How well do first-principles methods describe Sr2Ge (Pnma)?

Volume: experiment: 33.67 Å³/atom (diffraction) | calculated: DFT (PBEsol) 32.54 Å³/atom; HSE06+D3 31.6 Å³/atom; PET-OMAD-S (machine-learned potential) 32.31 Å³/atom; vdW-DF-cx 32.43 Å³/atom